compound; space group; system; functional; cell volume per atom [A^3/atom]; experimental value
C4H5N3O2; P1; at 4 GPa; r2SCAN+D3(BJ)-ATM; 8.0; C4H5N3O2 (P1) at ambient pressure: volume 9.69 Å³/atom (105 K, diffraction)
tetragonal Al10Ni2NbTaTi2; I4/mmm; -; SevenNet-l3i5 (machine-learned potential); 15.5; -
trigonal Hg2CdMgS4; P3m1; -; HSE06; 25.1; -
Pt2CuAl4; I4/mmm; -; HSE06; 15.0; -
SrCaAu2In2; P-3m1; -; PET-OMat-S (machine-learned potential); 26.2; -
monoclinic Mo4ZrHfO16; C2/m; under uniaxial strain of +2% in the [100] direction; PET-OMAD-S (machine-learned potential); 16.7; -
triclinic C7H6FN3O4S2; P1; +2.4% biaxial strain parallel to (001); r2SCAN+D3(BJ); 11.3; -
rhombohedral GaH3; R-3c; P = 10 GPa; PBEsol; 7.0; -
monoclinic Ga2ScY3Se6; Cm; -; HSE06; 24.3; -
orthorhombic Sc6AsS4; Cmcm; -; SevenNet-l3i5 (machine-learned potential); 19.0; -
rhombohedral AlMo3Nb3V; R3; -; PBEsol; 15.8; -
Sn2Ge2SSe3; I4/mmm; at 3 GPa; SCAN; 23.0; -
monoclinic C8H10S4; P21; -; r2SCAN+D3(BJ)-ATM; 11.5; -
C18H12N4; P-1; -1.5% biaxial strain in the (001) plane; HSE06+D3; 10.7; unstrained C18H12N4 (P-1): volume 11.19 Å³/atom (295 K, diffraction)
HgSb2; P-3m1; -; TM; 27.4; -
tetragonal La2Na2SbCl5; I4/mmm; P = 1 GPa; rev-vdW-DF2; 32.2; -